Computed values

wurtzite MgTe (P63mc), Sn substituting for Mg, 1 in 24 | PBEsol+U | theoretical width of the largest electronic gap close to E_F 1.454 eV | theoretical energy of the lowest unoccupied state relative to the highest occupied state 1.454 eV [observed: undoped MgTe (β, wurtzite, P63mc): band gap = 3.49 eV (direct)]
Mo2Cr (P-3m1), (0001) surface, 7.9 Å film | GGA-PBEsol | theoretical bandgap 0.00 eV
Mg8PSe7 (No. 8), far pair | PBEsol+D3(BJ) (remark: doubtful: it includes the strain energy of another functional's geometry) | binding energy E_b of the defect pair (negative for attraction) -0.038 eV
TiVInC (No. 186), (11-20) face, 4.6 Å film | r²SCAN | specific surface energy 2.15 J/m2
SrPtZn (No. 187), (11-20) face, 10.8 Å film | HSE (remark: doubtful: it includes the strain energy of another functional's geometry) | specific surface energy 0.84 J/m2
Ta8Pt (No. 69), (0 0 1) face, 20.5 Å film | GGA-PBEsol | electron work function 4.82 eV
ZrTa2Nb3 (P4/mmm) | GGA-PBEsol (remark: without LO-TO splitting) | top zone-centre optical mode 191 cm^-1
Ca3TaN3 (Cmcm), (001) surface, 10.2 Å film | GGA-PBEsol | theoretical bandgap 0.61 eV
SrMgLaIn (P4mm) | HSE | D(E) averaged from about 0.2 eV below to about 0.2 eV above E_F 0.547 states/eV per atom | ⟨v_F⟩ 3.998 10⁵ m/s
La2CrO6 (No. 15), (0 0 1) face, 8.0 Å film | HISS+SOC (remark: doubtful: it includes the strain energy of another functional's geometry) | specific surface energy 0.68 J/m2
CaZnIn5 (No. 123), Au substitutional on Zn, 1 in 4 | WC (remark: doubtful: it includes the strain energy of another functional's geometry) | energy of substitution -0.72 eV
Ru2B3 (P63/mmc), Zr substituting for Ru, 1 in 16 | r²SCAN | energy of substitution 1.18 eV
Co2Pt, (110)-oriented film, about 7 Å thick ({100} on the underlying cubic axes), with Fe for the outermost Co | BEEF-vdW | D(E) averaged from about 0.2 eV below to about 0.2 eV above E_F 1.152 states/eV per atom | spin polarisation in the vicinity of the Fermi level -63.15 % | highest spin magnetic moment among all atomic sites 2.936 μB
YTiNbIr2 (No. 119), (1 0 0) face, 6.5 Å film | r²SCAN | specific surface energy 2.04 J/m2
CrIr4 (I4/m), (001) surface, 9.4 Å film | DFT-LDA | D(E) averaged from about 0.2 eV below to about 0.2 eV above E_F 1.169 states/eV per atom | spin polarisation in the vicinity of the Fermi level 8.33 % | highest spin magnetic moment among all atomic sites 3.031 μB
NiS (nickel monosulfide) (No. 131) | r2SCAN+rVV10 | theoretical bandgap 0.00 eV [observed: NiS (hexagonal NiAs-type, low-temperature phase, P63/mmc): band gap = 0.15 eV (single crystal, optical reflectivity)]